PBE+D3(BJ) predicts that ScNbTe4 (P-6m2) has a min. optical phonon freq. at Γ (imag. as negative) of 23.13 cm⁻¹. DFT-PBE predicts that O6PbSr2Zr (P4/mmm, No. 123) has an electron effective mass of 0.21 m_0. DFT (LDA) predicts that MgPbS6Zn4 (R3m, No. 160) (fixed MgCdZn4S6 cell) has a mean nearest-neighbour distance of 2.312 angstrom and an average nearest-neighbor distance at the 4-coordinate Pb site of 2.719 angstrom. rSCAN gives CoNi4Si10 (I4/m, No. 87) a calculated E_gap of 0.00 eV. hybrid DFT (HSE06) gives K3RbCr2O8 (P-3m1) (remark: doubtful) a calculated E_gap of 4.37 eV. DFT-PBEsol gives a 2D slab of ReS4V (fixed MoReS4 cell) an electron affinity χ of 4.52 eV. DFT-PBEsol gives RuCo (R-3m) (remark: not the ground state; doubtful) a net spin moment of 0.29 μ_B/atom. DFT-PBEsol gives LaO8ScTa2 (Cm, No. 8) a min. optical phonon freq. at Γ (imag. as negative) of 64.67 cm⁻¹. vdW-DF2 predicts that AuO2 (Fd-3m, No. 227) has an E_form of 0.23 eV/atom. PET-OMAD-S (machine-learned potential) gives C3Si6Sn (Cm, No. 8) (shear strain of +3.6% between the [100] and [010] directions) an E(ε) − E(0) of 3.080 meV atom⁻¹ and a τ_shear of 1.922 GPa. rigid-ion Morse (force field) predicts that rutile SnO2 (P42/mnm) (+1.6% biaxial strain in the (001) plane, other dimensions held) (remark: without LO-TO splitting) has an ω_max(Γ) of 812 cm⁻¹. As measured, unstrained SnO2 (rutile, P42/mnm) has a highest zone-centre phonon of 779.2 cm⁻¹ (powder, Raman). SevenNet-0 (machine-learned potential) predicts that O7Sc2Zr2 (Fd-3m, No. 227) has a compression modulus of 175 GPa. DFT-PBEsol gives B6Mn2Ti (R-3m, No. 166) an electronic density of states near the Fermi level (within about 0.2 eV) of 0.427 states/eV per atom, a spin polarization P close to the Fermi level of -0.04 % and a max. atomic spin moment ms of 1.606 μB. DFT-PBEsol predicts that GaAlSb2 (P3m1) has a D_calc of 4.913 g/cm³, a mean nearest-neighbour distance of 2.650 angstrom, an a of 4.320 angstrom, a c-axis length of 7.115 angstrom and an average nearest-neighbor distance at the 4-coordinate Sb site of 2.653 angstrom. SevenNet-l3i5 (machine-learned potential) gives CrNiTe2 (P-3m1) a volume of 20.4 Å³/atom. PET-OMat-S (machine-learned potential) predicts that CoOPtSe (R3m, No. 160) has a volume of 15.1 Å³/atom. SevenNet-0 (machine-learned potential) gives Co2FePd (P4mm, No. 99) a compression modulus of 79 GPa. DFT-PBE predicts that GeSb2Te4 (I-4m2, No. 119) has a volume of 32.2 Å³/atom. DFT (r2SCAN) predicts that alpha-V2O5 (Pmmn) (-1.2% biaxial strain in the (001) plane) has a mh* (harmonic average over directions) of 3.615 m_0, an E(ε) − E(0) of 2.818 meV atom⁻¹ and a mean in-plane stress (negative in compression) of -3.112 GPa. LAK gives MoO5W (Amm2, No. 38) a calculated E_gap of 0.00 eV. DFT-PBEsol predicts that In3PBi2 (P3m1) (remark: without LO-TO splitting) has an ω_max(Γ) of 279 cm⁻¹. DFT (r2SCAN) gives B3N4Sc (Pmm2, No. 25) an electronic density of states near the Fermi level (within about 0.2 eV) of 0.092 states/eV per atom. DFT-PBEsol predicts that CoIrNi2Si4 (Pm, No. 6) has an average nearest-neighbor distance at the 10-coordinate Ir site of 2.543 angstrom. LAK predicts that FeLa2NaO6 (R-3, No. 148) (biaxial ε∥ = +2%, (11-20) plane) has a net spin moment of 0.30 μ_B/atom.